Task: estimate the GW (G₀W₀@PBE) result for BaTiTe3 (space group P3m1).
Answer: calculated minimum direct energy gap 0.869 eV

Q: What does HSE03 give for Sr₂CuFeO₃Se (space group P4/nmm, #129)?
A: The largest atomic spin magnetic moment is 4.148 Bohr magnetons.
When it is measured, the ordered moment is 4.07 μB (for Fe, 1.5 K, neutron powder diffraction).

Task: estimate the PET-MAD-S 1.6 (machine-learned potential) result for Zr₃V₃Ir₂ (space group Pmm2, #25).
Answer: V/N 16.7 Å³ per atom

Q: What does MACE-MPA-0 (machine-learned potential) give for V₆GaN (space group R3̄, #148)?
A: The E_form is -0.38 eV atom⁻¹.

Q: What does GGA-PBEsol give for a nanosheet of MoReSe₄ (uniaxial Δa/a0 = +1% at fixed transverse dimensions, with a the shortest lattice vector)?
A: The work function is 4.32 eV.

Task: estimate the rev-vdW-DF2 result for Ge₉C₇ (space group P3m1, #156).
Answer: calculated E_gap 0.00 eV

Task: estimate the HSE result for Na₅AuAs₂ (space group R3̄m, #166).
Answer: E_form -0.52 eV atom⁻¹

Q: What does r²SCAN give for MoGeO4 (space group P-421m)?
A: The density is 6.181 g/cm3 and the average nearest-neighbor distance ⟨dNN⟩ is 1.920 Å.

Task: estimate the GGA-PBEsol result for GaAl₄BSb₆ (space group P3m1, #156).
Answer: Hill-averaged shear modulus GH 30.35 GPa, isotropic Young's modulus in the Voigt–Reuss–Hill (VRH) scheme 77.34 GPa, elastic constant C11 98.57 GPa, elastic constant C12 36.80 GPa, elastic constant C13 31.43 GPa and elastic constant C33 118.2 GPa

Q: What does PET-OMAD-S (machine-learned potential) give for Cu₄MgCd₃Bi₄ (space group P4̄3m, #215)?
A: The K0 is 64 GPa.

Task: estimate the MACE-MPA-0 (machine-learned potential) result for LiLuO₂ (space group I4₁/amd, #141).
Answer: V/N 11.8 Å³ per atom

Task: estimate the PET-OMat-S (machine-learned potential) result for Ba₃Sc₂Cr₂As₂O₅ (space group I4/mmm, #139).
Answer: lowest zone-centre optic mode frequency (negative when imaginary) 51.51 cm^-1

Q: What does r2SCAN+rVV10 give for Si₂H₂Cl₄ (space group P2₁/c, #14) (+1.5% axial strain along [001] at fixed cross-section) (remark: doubtful)?
A: The directionally averaged hole effective mass (harmonic mean) is 6.704 m0.

Task: estimate the EV93 result for GdNi₂P₂ (space group I4/mmm, #139) (+1.6% axial strain along [100] at fixed cross-section).
Answer: N(E) within ~0.2 eV of EF 0.339 states/eV per atom, degree of spin polarisation around EF -0.02 % and largest atomic spin magnetic moment 6.744 Bohr magnetons

Task: estimate the r²SCAN result for PbSiCSn (space group Pmm2, #25).
Answer: E_form 0.65 eV atom⁻¹

Q: What does PET-OMAD-S (machine-learned potential) give for rhombohedral potassium niobate (space group R3m, #160) ([112̄0]–[11̄00] shear strain: +1.5%)?
A: The E_strain is 0.573 meV atom⁻¹ and the shear stress component is 0.969 GPa.